the learned potential PET-MAD, at its own relaxed structure and not DFT's predicts that BeIrBa (Cmce) has a mean atomic volume of the MLFF-optimized structure of 23.05 Å³ per atom, a ML-potential energy of formation for structures optimised with the same potential of -0.293 eV/atom and a formation energy with respect to competing phases, with relaxations and energies from the same ML interatomic potential of 155 meV per atom.
the learned potential PET-MAD, at its own relaxed structure and not DFT's gives HfBeBi (P-3m1) a mean atomic volume of the MLFF-optimized structure of 21.92 Å³ per atom, a ML-potential energy of formation for structures optimised with the same potential of -0.175 eV/atom and a formation energy with respect to competing phases, with relaxations and energies from the same ML interatomic potential of 91 meV per atom.
the learned potential PET-MAD, at its own relaxed structure and not DFT's gives ThNF (thorium nitride fluoride) (F-43m) a mean atomic volume of the MLFF-optimized structure of 15.24 Å³ per atom, a ML-potential energy of formation for structures optimised with the same potential of -3.003 eV/atom and a formation energy with respect to competing phases, with relaxations and energies from the same ML interatomic potential of 157 meV per atom.
In experiments on Ag2Th (P6/mmm), the volume is 22.65 Å³/atom (diffraction). the learned potential PET-MAD, at its own relaxed structure and not DFT's predicts that Ag2Th (I4/mmm) has a mean atomic volume of the MLFF-optimized structure of 23.51 Å³ per atom, a ML-potential energy of formation for structures optimised with the same potential of -0.066 eV/atom and a formation energy with respect to competing phases, with relaxations and energies from the same ML interatomic potential of 111 meV per atom.
the learned potential PET-MAD, at its own relaxed structure and not DFT's predicts that ThCa2Si2 (P4/mbm) has a mean atomic volume of the MLFF-optimized structure of 26.35 Å³ per atom, a ML-potential energy of formation for structures optimised with the same potential of -0.352 eV/atom and a formation energy with respect to competing phases, with relaxations and energies from the same ML interatomic potential of 283 meV per atom.
the learned potential PET-MAD, at its own relaxed structure and not DFT's predicts that Cu5YSb (P4/nmm) has a mean atomic volume of the MLFF-optimized structure of 15.86 Å³ per atom, a ML-potential energy of formation for structures optimised with the same potential of -0.281 eV/atom and a formation energy with respect to competing phases, with relaxations and energies from the same ML interatomic potential of 120 meV per atom.
the learned potential PET-MAD, at its own relaxed structure and not DFT's gives Au4ThCs (P6/mmm) a mean atomic volume of the MLFF-optimized structure of 29.08 Å³ per atom, a ML-potential energy of formation for structures optimised with the same potential of -0.591 eV/atom and a formation energy with respect to competing phases, with relaxations and energies from the same ML interatomic potential of -2 meV per atom.
the learned potential PET-MAD, at its own relaxed structure and not DFT's predicts that HgSrI (P-3m1) has a mean atomic volume of the MLFF-optimized structure of 39.53 Å³ per atom, a ML-potential energy of formation for structures optimised with the same potential of -1.185 eV/atom and a formation energy with respect to competing phases, with relaxations and energies from the same ML interatomic potential of 73 meV per atom.
the learned potential PET-MAD, at its own relaxed structure and not DFT's gives Rh3HfCsP2 (P4/nmm) a mean atomic volume of the MLFF-optimized structure of 21.59 Å³ per atom, a ML-potential energy of formation for structures optimised with the same potential of -0.808 eV/atom and a formation energy with respect to competing phases, with relaxations and energies from the same ML interatomic potential of 136 meV per atom.
the learned potential PET-MAD, at its own relaxed structure and not DFT's predicts that ScIrZn (Pnma) has a mean atomic volume of the MLFF-optimized structure of 16.83 Å³ per atom, a ML-potential energy of formation for structures optimised with the same potential of -0.751 eV/atom and a formation energy with respect to competing phases, with relaxations and energies from the same ML interatomic potential of 43 meV per atom.
the learned potential PET-MAD, at its own relaxed structure and not DFT's gives LuRe2BC (Cmcm) a mean atomic volume of the MLFF-optimized structure of 12.88 Å³ per atom, a ML-potential energy of formation for structures optimised with the same potential of -0.502 eV/atom and a formation energy with respect to competing phases, with relaxations and energies from the same ML interatomic potential of -35 meV per atom.
the learned potential PET-MAD, at its own relaxed structure and not DFT's gives Th2LiCCl2 (P-3m1) a mean atomic volume of the MLFF-optimized structure of 19.98 Å³ per atom, a ML-potential energy of formation for structures optimised with the same potential of -1.450 eV/atom and a formation energy with respect to competing phases, with relaxations and energies from the same ML interatomic potential of 27 meV per atom.
the learned potential PET-MAD, at its own relaxed structure and not DFT's predicts that Al20Cu2Ca (Cmcm) has a mean atomic volume of the MLFF-optimized structure of 16.61 Å³ per atom, a ML-potential energy of formation for structures optimised with the same potential of -0.053 eV/atom and a formation energy with respect to competing phases, with relaxations and energies from the same ML interatomic potential of 59 meV per atom.
the learned potential PET-MAD, at its own relaxed structure and not DFT's predicts that ReWSiP2 (C2/m) has a mean atomic volume of the MLFF-optimized structure of 15.02 Å³ per atom, a ML-potential energy of formation for structures optimised with the same potential of -0.320 eV/atom and a formation energy with respect to competing phases, with relaxations and energies from the same ML interatomic potential of 91 meV per atom.
the learned potential PET-MAD, at its own relaxed structure and not DFT's gives Cd2Ag3 (P-3m1) a mean atomic volume of the MLFF-optimized structure of 18.71 Å³ per atom, a ML-potential energy of formation for structures optimised with the same potential of -0.016 eV/atom and a formation energy with respect to competing phases, with relaxations and energies from the same ML interatomic potential of 46 meV per atom.
the learned potential PET-MAD, at its own relaxed structure and not DFT's predicts that Hg2RhO2 (P-3m1) has a mean atomic volume of the MLFF-optimized structure of 16.04 Å³ per atom, a ML-potential energy of formation for structures optimised with the same potential of -0.550 eV/atom and a formation energy with respect to competing phases, with relaxations and energies from the same ML interatomic potential of 17 meV per atom.